When a two-dimensional (2D) nanosheet of Nb2 S1 Se3 is calculated with DFT (PBE), the density of states within about 0.2 eV of the Fermi energy is 0.854 states/eV per atom.
When MgZnO2 (Pmn21) (-0.5% biaxial strain in the (001) plane) is calculated with DFT (PBEsol), the unit cell dimension a is 3.252 angstrom, the lattice constant b is 5.445 angstrom, the length of lattice vector c is 5.577 angstrom, the density is 4.092 g cm⁻³, the average nearest-neighbor distance is 1.945 angstrom and the minimum first-shell distance around O is 1.944 angstrom.
When Mg2Mn3AlSe8 (R-3m) is calculated with DFT (PBE), the net magnetic moment μ is 0.86 μB/atom.
When NiWO4 (nickel(II) tungstate) (P2/c, monoclinic) (+2% uniaxial strain along [100]) is calculated with LDA+U (remark: not the ground state), the largest local spin magnetic moment μ_spin is 1.778 μB. Measurements on NiWO4 (P2/c) find an ordered moment of 2.25 μB (for Ni, by neutron diffraction, on a single crystal).
We ran DFT (PBEsol) on Mo1 O5 W1 (Amm2, orthorhombic) and found that its density of states within about 0.2 eV of the Fermi energy is 0.299 states/eV per atom.
We ran PBE+U on Rb2MnW3O12 (R-3m) and found that its largest local spin magnetic moment μ_spin is 3.000 μB.
When Pt5ZnAs (P4/mmm) is calculated with DFT (PBE), the density is 16.46 g cm⁻³, the average nearest-neighbor distance is 2.623 angstrom, the unit cell dimension a is 3.958 angstrom, the length of lattice vector c is 7.185 angstrom and the average Zn-site bond length (12 nearest neighbors) is 2.799 angstrom.
We ran PBE+D3(BJ) on Re2 S7 Se1 Ti2 (P3m1, trigonal) and found that its density is 6.000 g cm⁻³, its average nearest-neighbor distance is 2.412 angstrom, its unit cell dimension a is 3.248 angstrom, its length of lattice vector c is 23.37 angstrom and its average Ti-site bond length (6 nearest neighbors) is 2.413 angstrom.
When Cd2SnCuO4 (Pmm2) is calculated with DFT (PBE) (remark: doubtful), the density of states within about 0.2 eV of the Fermi energy is 0.229 states/eV per atom and the spin polarization near the Fermi level is -58.95 %.
When hexagonal sodium antimonide (P6_3/mmc, hexagonal) (-1.2% biaxial strain in the (11-20) plane) is calculated with DFT (PBEsol) (remark: without LO-TO splitting), the maximum zone-center phonon frequency (no LO-TO splitting) is 209 cm-1.
When a two-dimensional (2D) nanosheet of Br4 Mg1 Mn1 is calculated with DFT (PBE), the electron affinity χ is 3.92 eV.
When MnZn13 (C2/m) is calculated with DFT (PBEsol), the average Mn-site bond length (12 nearest neighbors) is 2.555 angstrom.
When Hf1 O8 Zr3 (Pmmm, orthorhombic) (at 6 GPa) is calculated with DFT (PBE) (remark: doubtful), the harmonic mean of the directional hole effective masses is 0.707 m_e.
When Pt2Al3 (P-3m1) (-2.4% biaxial strain in the (0001) plane) is calculated with MACE-MPA-0 (machine-learned potential), the volume is 15.8 Å³/atom.
We ran DFT (PBEsol) on Ag1 Cr1 Se1 Te1 (R3m, rhombohedral) (+3% biaxial strain in the (0001) plane) and found that its ε_zz (z normal to the (0001) plane) is -4.375 %.
When O1-nickel dioxide (P-3m1, trigonal) (-0.75% biaxial strain in the (0001) plane) is calculated with r2SCAN+rVV10, the volume is 9.5 Å³/atom.
We ran PET-OMat-S (machine-learned potential) on Pt3NiSi4 (Pm) and found that its polycrystalline shear modulus in the Voigt-Reuss-Hill approximation is 64.30 GPa and its Hill-averaged Young's modulus is 171.3 GPa.
When Hf1 Mo1 N2 (P-3m1, trigonal) is calculated with DFT (PBEsol), the density is 11.77 g cm⁻³, the average nearest-neighbor distance is 2.206 angstrom, the unit cell dimension a is 2.925 angstrom, the length of lattice vector c is 5.757 angstrom and the average Hf-site bond length (6 nearest neighbors) is 2.245 angstrom.
When B19 MoPt is calculated with rSCAN, the density of states within about 0.2 eV of the Fermi energy is 0.653 states/eV per atom and the mean magnitude of the group velocity on the Fermi surface is 4.072 10⁵ m/s.
We ran DFT (PBE) on LaMn5As3 (Cmcm) and found that its ΔE_f is -0.41 eV per atom.
We ran DFT (r2SCAN) on a two-dimensional (2D) nanosheet of MnCl2 (manganese chloride) (remark: not the ground state) and found that its ΔE_f is -1.62 eV per atom.
We ran DFT (PBE) on a two-dimensional (2D) nanosheet of Bi3 S3 Sb1 Te3 (+1% biaxial strain in its plane) (remark: doubtful) and found that its electron affinity χ is 5.00 eV.
We ran DFT (PBEsol) on Sr2CeWS6 (P4/mmm) (remark: doubtful) and found that its net magnetic moment μ is 0.05 μB/atom.
When Cr1 Fe1 Ga1 O4 (Imma, orthorhombic) is calculated with DFT (r2SCAN), the largest local spin magnetic moment μ_spin is 3.590 μB.